formula & space group & case & method & cell volume per atom [Å^3/atom] & measured \\
\hline
TaW & Cmmm & +2.4% (001) biaxial strain & LAK & 18 & - \\
La$_{2}$YScO$_{6}$ & P3m1 & - & MACE-MPA-0+D3(BJ) (machine-learned potential) & 14 & - \\
PbTaCSn & R3m & - & r²SCAN+rVV10 & 22 & - \\
Mo & Im-3m & -0.75% biaxial strain in the (001) plane & DFT (PBE) & 16 & unstrained Mo (Im-3m): volume 15.59 Å³/atom (diffraction) \\
HfZrS4 & P-3m1 & -2.4% biaxial strain in the (0001) plane & PET-MAD-S 1.6+D3(BJ) (machine-learned potential) & 22 & - \\
BN & F-43m & +3% uniaxial deformation along [111] & DFT (LDA) & 6 & unstrained BN (F-43m): volume 5.91 Å³/atom (diffraction) \\
Ta$_{2}$ReMoP$_{4}$ & P3m1 & - & DFT (r2SCAN) & 15 & - \\
Sc$_{2}$Zn$_{3}$Sb$_{4}$ & P-43m & under an applied pressure of 1 GPa & DFT (LDA) & 27 & - \\
ZrSnS$_{2}$Se$_{2}$ & Pm & +1.2% (100) biaxial strain & DFT (LDA) & 23 & - \\
NaLaTiNbO$_{6}$ & F-43m & - & SevenNet-0 (machine-learned potential) & 13 & - \\
Hf$_{2}$Ti$_{2}$C$_{3}$N & R-3m & - & DFT (r2SCAN) & 11 & - \\
CuGaSe$_{2}$ & I4$_{1}$/amd & - & DFT (PBEsol) & 18 & CuGaSe2 (I-42d): volume 21.76 Å³/atom (293 K, diffraction) \\
antifluorite Mg$_{2}$Pb & - & under an applied pressure of 8 GPa & DFT (PBE) & 24 & Mg2Pb (Fm-3m) at ambient pressure: volume 26.38 Å³/atom (293 K, diffraction) \\
BaHgGeSe$_{4}$ & Ama2 & - & DFT (r2SCAN) & 31 & volume 29.65 Å³/atom (153 K, diffraction) \\
LiY$_{2}$Pt & Fm-3m & - & SCAN & 21 & - \\
Ti4B3C & Pm & +2.4% biaxial strain in the (001) plane & DFT (PBE) & 11 & - \\
Ti$_{3}$Co$_{3}$Ge$_{2}$Si & P-6 & - & DFT (r2SCAN) & 13 & - \\
TiSiC$_{2}$ & P-4m2 & - & SevenNet-0 (machine-learned potential) & 12 & - \\
Nb$_{3}$AsP$_{2}$ & Fdd2 & - & DFT (r2SCAN) & 16 & - \\
MgCo6Ge3Si3 & P-6m2 & -1.2% biaxial strain in the (0001) plane & DFT (PBE) & 12 & - \\
Y$_{6}$GaAlN$_{8}$ & P3m1 & - & MACE-MPA-0 (machine-learned potential) & 16 & - \\
Cu3Au-type MnNi$_{3}$ & - & - & SevenNet-0 (machine-learned potential) & 11 & volume 11.60 Å³/atom (diffraction) \\
delta-WN & P-6m2 & -0.8% (0001) biaxial strain & SevenNet-l3i5 (machine-learned potential) & 10 & unstrained WN (P-6m2): volume 10.23 Å³/atom (diffraction) \\
HfGeTe4 & Cmc21 & +0.75% biaxial strain in the (010) plane & PBE+D3(BJ) & 28 & unstrained HfGeTe4 (Cmc21): volume 29.03 Å³/atom (290 K, diffraction) \\